HSE06@PBE predicts that InGaN2 (R3m) (+0.5% uniaxial strain along [0001]) has a calculated minimum direct band gap of 1.158 eV. In experiments on In0.5Ga0.5N (alloy, wurtzite, P63mc), the band gap is 1.75 eV (film, 295 K, optical absorption).